Calculated properties

We ran r2SCAN+rVV10 on monoclinic Cs3HICl (P2_1/m) and found that its electric field gradient (EFG) V_zz at hydrogen nuclei is 0.012 ×10²¹ V/m², its H quadrupolar asymmetry parameter η_Q is 0.24, its absolute value of eQV_zz/h at the hydrogen nucleus is 0.0008 MHz, its highest NQR transition frequency for H is 0.0007 MHz, its electric field gradient (EFG) V_zz at iodine nuclei is -1.64 ×10²¹ V/m² and its I quadrupolar asymmetry parameter η_Q is 0.36.

When tetragonal intermetallic Y2In2Al (P4/mbm) is calculated with r²SCAN, the electric field gradient (EFG) V_zz at aluminum nuclei is -0.22 ×10²¹ V/m², the Al quadrupolar asymmetry parameter η_Q is 0.00, the absolute value of eQV_zz/h at the aluminum nucleus is 0.773 MHz and the highest NQR transition frequency for Al is 0.232 MHz.

We ran r²SCAN on tetragonal intermetallic Au2Ga2Bi (I4/mmm) and found that its electric field gradient (EFG) V_zz at gallium nuclei is -0.85 ×10²¹ V/m², its Ga quadrupolar asymmetry parameter η_Q is 0.00, its absolute value of eQV_zz/h at the gallium nucleus is 3.52 MHz, its highest NQR transition frequency for Ga is 1.76 MHz, its electric field gradient (EFG) V_zz at bismuth nuclei is -23.7 ×10²¹ V/m² and its Bi quadrupolar asymmetry parameter η_Q is 0.00.

We ran r²SCAN on BiVO4 (Pnna) and found that its electric field gradient (EFG) V_zz at bismuth nuclei is -44.8 ×10²¹ V/m², its Bi quadrupolar asymmetry parameter η_Q is 0.28, its absolute value of eQV_zz/h at the bismuth nucleus is 457 MHz, its highest NQR transition frequency for Bi is 75.7 MHz, its electric field gradient (EFG) V_zz at vanadium nuclei is 4.19 ×10²¹ V/m² and its V quadrupolar asymmetry parameter η_Q is 0.46. Measurements on BiVO4 (C2/c) find a field gradient asymmetry of 0.38 (for V, by solid-state ⁵¹V NMR, on a polycrystal).